{"formula": "Mg2ZnO3", "sg": "P-3m1", "case": "-3.6% uniaxial strain along [0001], other dimensions held", "xc": "DFT (PBE)", "lowest Γ-point phonon frequency excluding acoustic modes (imaginary reported as negative) [cm-1]": 150.7, "one-third of the trace of the high-frequency dielectric tensor": 3.677, "static refractive index n(0) averaged over directions": 1.918}
{"formula": "YGa2AlN4", "sg": "I-4m2", "xc": "DFT (PBEsol)", "volume per atom [Å³ per atom]": 11}
{"formula": "Mg2AsI", "sg": "R3m, #160", "xc": "PBEsol+D3", "volume per atom [Å³ per atom]": 30}
{"formula": "rhombohedral PbCsF3", "xc": "vdW-DF-cx", "volume per atom [Å³ per atom]": 22, "measured": "volume = 21.84 Å³/atom (diffraction)"}
{"formula": "ordered In0.75Ga0.25Se0.5S0.5", "sg": "P3m1, #156", "case": "(0001) in-plane biaxial strain of -3.6%", "xc": "DFT-LDA", "average electron effective mass [m_e]": 0.13}
{"formula": "B2 YZn", "sg": "Pm-3m", "xc": "MS2", "volume per atom [Å³ per atom]": 22, "measured": "volume = 22.90 Å³/atom (diffraction)"}
{"formula": "orthorhombic MgSiN2", "sg": "Pna2_1, #33", "xc": "DFT-LDA", "volume per atom [Å³ per atom]": 10}
{"formula": "fluorite-type SnO2", "xc": "SevenNet-l3i5 (machine-learned potential)", "volume per atom [Å³ per atom]": 11, "measured": "SnO2 (P42/mnm): volume = 11.92 Å³/atom (diffraction)"}
{"formula": "RhRu", "sg": "C2, #5", "case": "external pressure of 16 GPa", "xc": "r2SCAN meta-GGA", "first-shell Ru bond distance (max.) [Å]": 2.669, "(V − V_0)/V_0 [%]": -4.467}
{"formula": "Ni3CoGeSi3", "sg": "Pm, #6", "case": "external pressure of 1.5 GPa", "xc": "DFT-LDA", "density of electronic states g(E) within roughly 0.2 eV on either side of the Fermi level [states/eV per atom]": 0.278}
{"formula": "SnSSe", "case": "free-standing 2D crystal", "xc": "r2SCAN meta-GGA", "remark": "doubtful", "VBM depth below vacuum [eV]": 6.2}
{"formula": "beta-Y2Si2O7", "sg": "C2/m", "xc": "DFT (PBE)", "ρ_calc [g/cc]": 3.920, "average distance from each atom to its closest neighbor [Å]": 1.756, "unit cell dimension a [Å]": 6.914, "b-axis lattice constant [Å]": 9.063, "cell length c [Å]": 4.782, "β (conventional cell) [°]": 102.0, "measured": "density = 4.05 g/cm³ (keiviite, monoclinic, thortveitite group), a = 6.9, b = 8.98, c = 4.72 Å (on the paper's own axes)"}
{"formula": "PbGe3Se4", "sg": "Pm, #6", "case": "(001) in-plane biaxial strain of +1.5%", "xc": "rev-vdW-DF2", "hole conductivity effective mass (directional harmonic mean) [m_e]": 0.922, "total energy per atom referenced to zero strain [meV atom⁻¹]": 2.657, "half-trace of the in-plane stress tensor (compression negative) [GPa]": 1.174}
{"formula": "ScGaMgO4", "sg": "R3m", "xc": "DFT (PBEsol)", "hole conductivity effective mass (directional harmonic mean) [m_e]": 1.440}
{"formula": "NbTaO5", "sg": "Immm, #71", "case": "external pressure of 3 GPa", "xc": "AM05", "volume per atom [Å³ per atom]": 14}
{"formula": "Pt3NiGe2Si2", "sg": "Pm", "case": "+3.6% uniaxial strain along [010], other dimensions held", "xc": "SevenNet-0 (machine-learned potential)", "total energy per atom referenced to zero strain [meV atom⁻¹]": 8.241, "longitudinal stress in uniaxial tension (+) or compression (−) [GPa]": 4.693}